First-principles data

Q: What does HSE06+D3(BJ) give for monoclinic ordered HfS1.75Te0.25 [Pm]?
A: The computed electronic band gap is 0.21 eV.

Q: What does vdW-DF3-opt1 give for monoclinic As2GeO8Sr [C2/m]?
A: The computed electronic band gap is 2.62 eV.

Q: What does DFT-HSE06 give for orthorhombic Al3Bi2Ga2P3 [Imm2]?
A: The computed electronic band gap is 0.86 eV.

Q: What does DFT-HSE06 give for orthorhombic LaN6W2Y [Amm2]?
A: The computed electronic band gap is 2.11 eV.

Q: What does PBEsol0 give for monoclinic FLiO3Se [C2/m]?
A: The computed electronic band gap is 6.63 eV.

In experiments on AlAu2Sc (Fm-3m), the band gap is 0 eV (a metal, no gap).
Task: estimate the PBEsol+SOC result for cubic AlAu2Sc [Fm-3m].
Answer: computed electronic band gap 0.00 eV

Q: What does DFT-PBEsol give for monoclinic Li4S4SeTe [C2/m]?
A: The computed electronic band gap is 0.97 eV.

Task: estimate the MS1 result for tetragonal B2NbW2 [P4/mbm].
Answer: computed electronic band gap 0.00 eV

Task: estimate the DFT-PBEsol result for hexagonal N2TeZr2 [P63/mmc] (+2% (0001) biaxial strain).
Answer: computed electronic band gap 0.00 eV

Q: What does MVS give for trigonal Se5TeTi3 [P31m]?
A: The computed electronic band gap is 0.00 eV.

Q: What does DFT-HSE06 give for Cu2TlAlSe4 [I-42m]?
A: The computed electronic band gap is 0.55 eV.

Task: estimate the DFT (LDA) result for monoclinic CdCl2O2Pb2 [C2/m].
Answer: computed electronic band gap 2.10 eV

Task: estimate the revTPSS result for orthorhombic InN6Sc5 [Pmmm].
Answer: computed electronic band gap 0.42 eV

Q: What does HSE03 give for Cu3Ga [Pm-3m]?
A: The computed electronic band gap is 0.00 eV.

Q: What does DFT-r2SCAN give for monoclinic Nb5W [C2/m]?
A: The computed electronic band gap is 0.00 eV.

Q: What does HSEsol give for monoclinic AlAsNa3P [C2/m]?
A: The computed electronic band gap is 1.85 eV.